DFT results

* K2NiF4-type La2CoO4, +2% uniaxial strain along [100]: GGA-PBE calculated Eg 0.0 eV
* Ca2NH (#164), -2% uniaxial strain along [0001]: GGA-PBEsol calculated Eg 1.5 eV
* indium scandium oxide (InScO3) (#160): GW (G₀W₀@PBEsol) calculated Eg 3.5 eV
* TiFeO3 (R3c), +1% biaxial strain in the (0001) plane: mBJ calculated Eg 1.3 eV
* 2H-MoTe2, -2% uniaxial strain along [11-20]: HSE06@PBE calculated Eg 1.1 eV; vs lab value: unstrained MoTe2 (2H (alpha), P63/mmc): band gap 0.96 eV (77 K, scanning tunneling spectroscopy)
* Mg4SSe3 (#6), -3.6% uniaxial strain along [001], other dimensions held: HSE06@PBE calculated Eg 3.8 eV
* CuPt-ordered InAlP2: GW (G₀W₀@PBEsol) calculated Eg 2.0 eV; vs lab value: Al0.5In0.5P (alloy, F-43m): smallest direct gap 2.69 eV (film, 5 K)
* Ba2SbTaO6 (Fm-3m), at 5 GPa: HSEsol calculated Eg 2.4 eV
* ZrSSe, sheet, +1% biaxial strain in its plane: GLLB-SC calculated Eg 1.7 eV
* Zr3Al intermetallic (#221): GGA-PBE calculated Eg 0.0 eV; vs lab value: band gap 0 eV (a metal, no gap)
* TiAl3-type VPd3, on the lattice of TaPd3: DFT-LDA calculated Eg 0.0 eV
* 4H-GaSe: HSE06@PBE calculated Eg 1.5 eV; vs lab value: GaSe (P63mc): band gap 3.0 eV (film, 2 layers, 77 K, scanning tunnelling spectroscopy)
* CaZrO2I2 (#99): GGA-PBEsol calculated Eg 1.0 eV
* GaAlAsSb (#156), +3.6% shear strain between [1-100] and [0001]: WC calculated Eg 0.0 eV
* LaSb5O12 (#166), +2.4% biaxial strain in the (0001) plane, other dimensions held: GGA-PBEsol calculated Eg 2.9 eV
* Tl3AsS3 (#160), +6.75% shear strain between [0001] and [11-20]: B3LYP calculated Eg 1.8 eV
* GeSb2S2Te2 (#160), +3% biaxial strain in the (0001) plane, other dimensions held: rVV10 calculated Eg 0.4 eV
* SnSi4Ge5 (I-4m2), +3% biaxial strain in the (001) plane, other dimensions held: GFN1-xTB (tight binding) calculated Eg 0.3 eV
* Mg2PBr (#160), -3% biaxial strain in the (11-20) plane, other dimensions held: HSE06@PBE calculated Eg 1.1 eV
* potassium sodium gold oxide (KNa2AuO2) (#107): HSE (remark: doubtful: the step to a band edge, which was taken from another method's bands, may not hold here) calculated Eg 3.3 eV
* SnAl2 intermetallic (#71), at 4 GPa: GGA-PBE calculated Eg 0.0 eV
* rock salt NaBr: GW (G₀W₀@PBE) calculated Eg 6.7 eV; vs lab value: band gap 7.5 eV (NaCl structure, approximate value)
* zirconium sulfide (ZrS2) (#225): r²SCAN (remark: doubtful: so small a gap may close between the k-points) calculated Eg 0.1 eV; vs lab value: ZrS2 (1T, P-3m1): band gap 1.68 eV
* tungsten molybdenum oxide (WMoO4) (#187), -3% biaxial strain in the (0001) plane, other dimensions held: PBE+D3(BJ) calculated Eg 1.1 eV
* Ga2AlPAs2 (I-4m2): GW (G₀W₀@PBE) calculated Eg 2.0 eV
* Sc2Mg intermetallic (#194): GGA-PBEsol calculated Eg 0.0 eV
* sodium antimonide (NaSb) (#14), -2.4% biaxial strain in the (100) plane, other dimensions held: GGA-PBEsol calculated Eg 0.3 eV; vs lab value: unstrained NaSb (P21/c): band gap 0.82 eV
* Cs2LiLaCl6 (I4/mmm): GGA-PBEsol calculated Eg 4.9 eV
* Sb2STe2 (#160), +2.25% biaxial strain in the (0001) plane, other dimensions held: HSE06@PBE calculated Eg 0.7 eV
* yttrium indium gallium oxide (YIn2GaO6) (#187): HSE calculated Eg 2.8 eV
* Ca2ScMnBi4 (P-4m2): r²SCAN calculated Eg 0.0 eV
* gallium aluminum oxide (GaAlO3) (#155): HSE06@PBE calculated Eg 5.8 eV; vs lab value: GaAlO3 (alloy, R-3c): band gap 6.45 eV (film, XPS energy-loss onset)